DFT results

[B3LYP] SnS (space group P3m1), +1.5% biaxial strain in the (0001) plane: calculated smallest direct gap = 2.152 eV; vs experimental value: unstrained SnS (orthorhombic puckered-layer (Pmcn), Pnma): smallest direct gap = 1.28 eV (300 K, polarized reflection/transmission)
[N12-SX] Hg2 Se3 Te1 Zn2 (space group P3m1, no. 156), at the lattice parameters of Cd2Hg2Se3Te: calculated smallest direct gap = 0.294 eV
[PBEsol+DMFT] VP2 (space group C2/m), +1.6% uniaxial strain along [001]: largest lasting moment of a d shell in the paramagnet = 0.076 μB, largest instantaneous moment of a d shell = 1.793 μB, mass enhancement of the quasiparticles = 1.162
[r²SCAN] Zn3In3AsP2Te3 (space group Cm): volume = 27.6 Å³/atom
[HSEsol] Ag2 K1 P1 Te4 (space group I-42m, no. 121): volume = 31.4 Å³/atom
[BLYP] Au1 Ga2 Sn1 Sr1 (space group Imm2, no. 44): volume = 26.2 Å³/atom
[GGA-PBEsol] In1 Li1 Mo1 Os1 (space group F-43m, no. 216): bulk modulus = 187 GPa
[LDA] Be2 P2 Sr1 (space group P-3m1, no. 164): calculated smallest direct gap = 0.973 eV
[N12-SX] As1 Bi1 P1 Sb1 Sc4 (space group P2/m, no. 10): calculated band gap = 0.00 eV
[GGA-PBEsol] Ag1 Li5 (space group P-62m, no. 189): calculated band gap = 0.00 eV
[GGA-PBEsol] Ba2 Fe1 O6 Sc1 (space group Fm-3m, no. 225) (remark: not the ground state): volume = 12.5 Å³/atom
[GGA-PBEsol] NaSr2LaSe4 (space group P2/m), -1.5% biaxial strain in the (001) plane: energy relative to the unstrained cell = 3.057 meV/atom, mean in-plane stress, positive in tension = -1.163 GPa
[r²SCAN] Be2 S2 Se1 Te3 Zn4 (space group C2, no. 5): static dielectric constant = 10.1
[PET-OMat-S (machine-learned potential)] Sr1 Zn5 (space group P6/mmm, no. 191): volume = 19.1 Å³/atom; vs experimental value: Sr1 Zn5 (Pnma): volume = 19.59 Å³/atom (diffraction)
[r²SCAN] As4 B1 Ga1 Sb2 (space group P3m1, no. 156): formation energy = 0.17 eV/atom
[LDA+SOC] Ag3 Fr1 S2 (space group P-3m1, no. 164): calculated band gap = 1.70 eV
[GGA-PBEsol] Cu1 Zn2 Zr3 (space group P4/mmm, no. 123): lowest optical phonon at the zone centre (negative if imaginary) = 93.86 cm⁻¹
[HSE] H1 N1 Pb2 (space group P-3m1, no. 164): lowest optical phonon at the zone centre (negative if imaginary) = -287.8 cm⁻¹
[MEAM (force field)] Ni4 W1 (space group I4/m, no. 87), +2.4% [110] uniaxial strain: lowest optical phonon at the zone centre (negative if imaginary) = 182.0 cm⁻¹
[HSE] Cu3 Rb1 Se1 Te1 (space group P3m1, no. 156): density = 4.268 g/cm³, mean distance to the nearest neighbour = 2.544 Å, lattice constant a = 5.520 Å, lattice constant c = 7.117 Å, mean distance from the Te site to its 3 nearest neighbours = 2.468 Å
[N12] Fe1 In1 Rh2 (space group P4/mmm, no. 123), -1.5% [100] uniaxial strain: density of states within about 0.2 eV of the Fermi level = 0.892 states/eV per atom, mean Fermi velocity = 2.214 10⁵ m/s, spin polarisation near the Fermi level = -73.67 %, largest spin moment on one atom = 3.025 μB, energy relative to the unstrained cell = 0.513 meV/atom, uniaxial stress, positive in tension = -0.721 GPa
[AM05] Co5 W1 (space group P-62m, no. 189), at the lattice parameters of CuCo5: net magnetic moment = 0.53 μB/atom
[r²SCAN] Cu2 Hg1 Se2 Te2 Ti1 (space group Fmm2, no. 42): volume = 26.0 Å³/atom
[GW (G0W0 from PBE)] S1 Zn1 (space group P3m1, no. 156): calculated smallest direct gap = 3.358 eV; vs experimental value: S1 Zn1 (sphalerite, F-43m): band gap = 3.6 eV (at Γ)
[DD-RSH-CAM] Ac2 Mg1 O4 (space group I4/mmm, no. 139): calculated band gap = 5.06 eV
[PET-OMAD-S (machine-learned potential)] Ga1 In1 S2 (space group Pmn2_1, no. 31) (remark: without LO-TO splitting): highest zone-center phonon frequency = 352 cm-1
[GGA-PBEsol] CdAgPt2In2 (space group P-4m2): density of states within about 0.2 eV of the Fermi level = 0.439 states/eV per atom, shear modulus (Hill average) = 11.24 GPa, Young's modulus (Hill average) = 32.57 GPa, elastic constant C11 = 122.4 GPa, elastic constant C12 = 101.1 GPa, elastic constant C13 = 98.59 GPa
[r²SCAN] As1 F6 Tl1 (space group R-3, no. 148), under biaxial strain of -3% in the (11-20) plane (remark: without LO-TO splitting): highest zone-center phonon frequency = 673 cm-1
[DD-RSH-CAM] fluorite ThO2, under 6 GPa pressure: calculated smallest direct gap = 7.514 eV; vs experimental value: ThO2 (Fm-3m) at ambient pressure: band gap = 5.75 eV
[r2SCAN+D3(BJ)] Mg1 Se1 (space group Cm, no. 8): volume = 25.9 Å³/atom
[r²SCAN] Pd3 W1 (space group I4/mmm, no. 139): resistivity times mean free path, ρλ (in the basal plane) = 7.868 10⁻¹⁶ Ω m², resistivity times mean free path, ρλ (along c) = 26.96 10⁻¹⁶ Ω m²
[LDA] K3VSe4 (space group I-43m): hole mass (harmonic mean over directions) = 0.754 m_e, elastic constant C11 = 47.64 GPa, elastic constant C12 = 8.55 GPa, elastic constant C44 = -5.07 GPa